DFT results

r²SCAN run on Al3Co2CaSi4 (space group P-3m1) finished: formation energy per atom = -0.3 eV/atom
VASP (PBE) run on C in Ge(001) under Sb at Δμ = −0.08 eV finished: surface energy per unit area = 0.287 J/m², average surface stress = 0.263 N/m, distance to the nearest boundary in the phase diagram = 0.56 eV, E_seg = -0.0768 eV
r²SCAN+D4 run on LaOI (lanthanum oxyiodide) (space group P4/nmm) finished: density ρ = 5.83 g/cm3, E_hull (compound itself excluded from the hull) = -180 meV atom⁻¹
r²SCAN+rVV10 run on LaScSb (space group P4/nmm) finished: density ρ = 5.96 g/cm3, cohesive energy of the solid = 4.78 eV/atom, N(E_F) = 0.92 per eV per atom
r²SCAN run on Sn3Co2Fe (space group Cmmm) finished: density ρ = 8.39 g/cm3, E_hull (compound itself excluded from the hull) = 131 meV atom⁻¹, cohesive energy of the solid = 3.93 eV/atom, N(E_F) = 0.39 per eV per atom
r²SCAN run on Os2TiSi2 (space group I4/mmm) finished: density ρ = 11.51 g/cm3, cohesive energy of the solid = 6.53 eV/atom, N(E_F) = 0.309 per eV per atom
Our DFT code (r²SCAN) run on mixed CF3/P-terminated Ge(111) (CF3:P = 2:1) finished: ionisation potential I_p = 5.97 eV, electron affinity energy = 5.61 eV
GGA-PBE run on type-A NiSi2/Si interface with Pt first, 1/3 ML Sb in plane 0 and a doping concentration of 3 × 10²⁰ cm⁻³ finished: interface separation work (W_sep) = 2.15 J/m²
r²SCAN+rVV10 run on Hg2GaTaO6 (space group R-3) finished: V/N = 12 A^3/atom
r²SCAN run on AuPt2Mg (space group P4/nmm) finished: density ρ = 15.97 g/cm3, E_hull (compound itself excluded from the hull) = 103 meV atom⁻¹, cohesive energy of the solid = 4.57 eV/atom, N(E_F) = 0.36 per eV per atom
HSE run on InPbF7 (space group P-1) finished: calculated smallest direct gap = 3.92 eV
r²SCAN run on Si: the Si(001) surface with 3 N and 2 O added, structure fdc84d finished: energy relative to the starting structure = -5.67 eV
r²SCAN run on La2Rh2Pb (space group Cmmm) finished: total magnetic moment per atom = 0.0 μB/atom
the study of a defect in HSE06 (on r²SCAN's structures) run on Sr3Sb2O3 (space group P63), interstitial H finished: depth of the defect donor level from the conduction band edge (HSE06 hybrid functional) = 1.01 eV, E_A − E_VBM of the defect (HSE06) = 1.28 eV, deepest defect level from the nearest band edge (HSE06) = 1.01 eV
HSE run on Zr2Sb2S7 (space group P-3m1) finished: calculated smallest direct gap = 0.99 eV
r²SCAN run on layered lithium cobaltate (space group R-3m) finished: formation energy per atom = -1.8 eV/atom [lab value: formation enthalpy = -679.6 kJ/mol (powder, 300 K)]
RPBE run on ruthenium (0001) surface capped with Rh3Pd (2000 Pa, 115 °C) finished: lowest second-layer exchange energy = 0.57 eV, E_a(O + H) = 1.21 eV, barrier for the reaction of OH with atomic hydrogen = 0.90 eV
r²SCAN run on TlAl(SO4)2 (space group P-3) (remark: without LO-TO splitting) finished: highest phonon wavenumber at q = 0 (without LO–TO splitting) = 1276 cm-1
r²SCAN+rVV10 run on BiInAu3 (space group Cc) finished: density ρ = 13.62 g/cm3, E_hull (compound itself excluded from the hull) = 64 meV atom⁻¹, cohesive energy of the solid = 3.38 eV/atom, N(E_F) = 0.30 per eV per atom
Quantum ESPRESSO (PBE, charged gate) run on Cl/Ge1Si1/H (ε = +0.5%, n_2D = 15×10¹² cm⁻²) finished: electric-field-induced band gap shift = 43 meV
r²SCAN run on BaCo2Ge2 (space group I4/mmm) finished: density ρ = 6.59 g/cm3, E_hull (compound itself excluded from the hull) = 53 meV atom⁻¹, cohesive energy of the solid = 4.18 eV/atom, N(E_F) = 0.29 per eV per atom
r²SCAN+rVV10 run on Ba2TeSe (space group R-3m) finished: calculated bandgap = 2.0 eV
HSE run on matlockite-type lead fluoroiodide finished: calculated bandgap = 2.6 eV
r²SCAN+rVV10 run on Al2Zn2S5 (space group C2) finished: formation energy per atom = -1.1 eV/atom